- MnCu2Al Heusler alloy: DFT-PBEsol V/N 12.5 Å3/atom; vs experiment: volume = 13.17 Å³/atom (diffraction)
- LaTe (lanthanum monotelluride) (space group P63/mmc): DFT-PBE theoretical density 6.358 g cm⁻³, average nearest-neighbor distance ⟨dNN⟩ 3.274 Å, a-axis length 4.455 Å, c-axis lattice parameter 8.101 Å, mean bond length between the La site and its 6 nearest neighbours 3.274 Å; vs experiment: LaTe (cubic, Fm-3m): density = 6.68 g/cm³ (theoretical density)
- Pd2SnSi (space group Pmn21): PET-MAD-S 1.6 (machine-learned potential) (remark: without LO-TO splitting) highest Γ-point phonon frequency 345 cm⁻¹
- Mg4GeSiO8 (space group P3m1): DFT-PBEsol V/N 10.7 Å3/atom
- BeGeCTe (space group I212121), -2.4% uniaxial strain along [100], other dimensions held: DFT-PBEsol electronic DOS in a window of about ±0.2 eV centered on the Fermi energy 0.173 states/eV per atom, strain-induced change in total energy 4.894 meV atom⁻¹, longitudinal stress in uniaxial tension (+) or compression (−) -3.538 GPa
- TiTaO4 (space group P-421m): DFT-HSE06 total magnetic moment per atom 0.17 μ_B/atom
- Cs2O6IBr (space group Cm): SevenNet-0 (machine-learned potential) softest optical mode frequency at q = 0 (negative if unstable) 42.42 cm⁻¹
- FeSe (iron selenide) (space group P4/nmm): rev-vdW-DF2 (remark: not the ground state; doubtful) V/N 18.1 Å3/atom; vs experiment: volume = 19.65 Å³/atom (293 K, diffraction)